Simulation summary

formula  space group  case  functional  remark  result  measured
Ta3Se2  I4/mmm  -  SCAN+rVV10  -  atomic volume 19 A^3/atom  -
tetragonal TiGe3O8  P-4m2, no. 115  -  HSE06  doubtful: it includes the strain energy of another functional's geometry  TiO2–GeO2 mixing energy (Fd-3m endmembers as reference) -23.33 meV atom⁻¹  -
cubic Na3BiS4  I-43m, no. 217  -  HSE06  -  calculated VBM–CBM gap 2.0 eV  -
hexagonal TiPt2Ga  P6_3/mmc, no. 194  -  HSE06  -  ΔEf -1.0 eV per atom  -
La2YSc  Pmmm  -  AM05  doubtful: it relaxed to a cell whose proportions differ from the given one's by over 8%  atomic volume 31 A^3/atom  -
rhombohedral NiSnF6  R-3, no. 148  uniaxial strain ∥ [0001]: -3%, transverse dimensions constant  PBEsol  -  largest atomic spin magnetic moment 1.685 μ_B; strain-induced change in total energy 3.224 meV atom⁻¹; tension-positive uniaxial stress -2.648 GPa  -
tetragonal YPd5Si  P4/mmm, no. 123  -  PET-OMAD-S (machine-learned potential)  -  atomic volume 16 A^3/atom  -
ZrTiSi  P4/nmm  -  PBEsol+DMFT  -  maximum long-time d-shell magnetic moment in the paramagnetic phase 0.291 μ_B; instantaneous d-shell moment (maximum over sites) 1.655 μ_B; quasiparticle mass renormalization 1.231  -
rhombohedral WS2  -  sheared by +6.75% between the [11-20] and [0001] axes  vdW-DF-cx  without LO-TO splitting  top zone-centre optical mode 432 cm⁻¹  unstrained WS2 (P63/mmc): highest zone-centre phonon 438.3 cm⁻¹ (powder, 300 K, infrared reflectance)
Ta4CuIrAl4  Amm2  -  PBEsol  -  bulk modulus K 180 GPa  -
triclinic Rb3ZnF6  P-1, no. 2  same cell size and shape as K3ZnF6  PET-MAD-S 1.6 (machine-learned potential)  without LO-TO splitting  top zone-centre optical mode 545 cm⁻¹  -
tetragonal VPd2Au  P4/mmm, no. 123  uniaxial strain ε = -1.5% along [100]  HSE06  -  atomic volume 15 A^3/atom  -
monoclinic Ca4Sn3As5  Cm, no. 8  -  HSE06  -  atomic volume 25 A^3/atom  -
hexagonal BaBi  P-6m2, no. 187  -  PET-OMAD-S (machine-learned potential)  -  elastic stiffness coefficient c44 17.04 GPa; Poisson's ratio (Voigt–Reuss–Hill average) 0.272; longitudinal sound velocity vl (polycrystalline) 2.604 km/s; S-wave velocity of the polycrystalline material 1.458 km/s; ΘD (elastic) 137.1 K  -
tetragonal CaBeF4  I4_1/a, no. 88  -  PBEsol  -  elastic stiffness coefficient c33 129.7 GPa; elastic stiffness coefficient c44 43.80 GPa; Poisson's ratio (Voigt–Reuss–Hill average) 0.296; longitudinal sound velocity vl (polycrystalline) 6.757 km/s; S-wave velocity of the polycrystalline material 3.635 km/s; ΘD (elastic) 546.9 K  -
BaYAgSe3  Cmcm  -  r2SCAN  without LO-TO splitting  top zone-centre optical mode 192 cm⁻¹  -
hexagonal Ni2B  P6_3/mmc, no. 194  same cell size and shape as Pt2B  LDA  -  density of states within about 0.2 eV of the Fermi energy 0.659 states/eV per atom  -
Ti3MoIr2  Cmmm  -  LDA  -  atomic volume 14 A^3/atom  -
Al2AsSb  P3m1  -  PBEsol  -  calculated VBM–CBM gap 0.3 eV  -
tetragonal ScZnIn2  P4/mmm, no. 123  -  TPSS  -  density of states within about 0.2 eV of the Fermi energy 0.334 states/eV per atom; average electron speed at the Fermi level 7.787 10⁵ m/s  -
tetragonal Mg2PtCu  P4/mmm, no. 123  -  TM  doubtful  density of states within about 0.2 eV of the Fermi energy 0.308 states/eV per atom; average electron speed at the Fermi level 8.899 10⁵ m/s  -
cubic V2MoFe  Fm-3m, no. 225  -  PBEsol+SOC  -  density of states within about 0.2 eV of the Fermi energy 0.589 states/eV per atom  -
tetragonal CuPS3  P4_2/mnm, no. 136  -  r2SCAN+D4  -  atomic volume 20 A^3/atom  -
Cu4SiGeTe6  Cm  -  r2SCAN  -  density 5.867 g cm⁻³; mean distance to the closest neighbouring atom 2.548 angstrom; lattice parameter a 7.289 angstrom; b-axis lattice constant 12.58 angstrom; lattice parameter c 7.287 angstrom; cell angle beta (conventional cell) 108.3 °  -
rhombohedral Be3Zn2SeTe4  R3m, no. 160  -  PBEsol  -  ΔEf -0.4 eV per atom  -
monoclinic SbSI  C2/m, no. 12  -  HSE06+D3(BJ)  -  calculated VBM–CBM gap 1.8 eV  SbSI (phase not stated): band gap 1.84 eV (indirect, microrods)
Sr2ZnO3  Pnma  +1% biaxial strain in the (100) plane  r2SCAN  -  calculated minimum vertical band gap 3.210 eV  -
tetragonal V2Mn  I4/mmm, no. 139  (110) in-plane biaxial strain of -1%  HISS  -  atomic volume 12 A^3/atom  -
Zn2SSe  P-4m2  -  GW (G0W0@PBEsol)  -  calculated VBM–CBM gap 2.6 eV  -
trigonal Sr2CoZnO2Se2  P3m1, no. 156  uniaxial strain ∥ [11-20]: -1.5%, transverse dimensions constant  r2SCAN+rVV10  not the ground state  largest atomic spin magnetic moment 2.324 μ_B; strain-induced change in total energy 1.708 meV atom⁻¹; tension-positive uniaxial stress -1.839 GPa  -
tetragonal Cu2CrS4  I-42m, no. 121  at 8 gigapascals  HSE06  -  calculated VBM–CBM gap 1.1 eV  -
rhombohedral Na2TaBiO6  R3, no. 146  (10-10) in-plane biaxial strain of -0.8%  LDA  -  calculated VBM–CBM gap 1.4 eV  -